{"compound": "W2S3Se", "space_group": "P3m1", "method": "rev-vdW-DF2", "average volume per atom [A^3/atom]": 18}
{"compound": "PtPdTe₂Se₂", "space_group": "Pm, #6", "system": "pressurized to 1.5 GPa", "method": "DFT (PBE)", "longest Se bond length in the first coordination shell [Å]": 2.649, "relative change in volume ΔV/V_0 [%]": -2.712}
{"compound": "cubic BaTiO₃", "space_group": "Pm-3m, #221", "system": "+1.6% biaxial strain parallel to (001)", "method": "rigid-ion Morse (force field)", "average volume per atom [A^3/atom]": 13, "measured": "unstrained BaTiO3 (Pm-3m): volume = 13.61 Å³/atom (diffraction)"}
{"compound": "W₅MoN₆", "space_group": "P3m1, #156", "method": "DFT (PBE)", "calculated energy band gap [eV]": 0.0}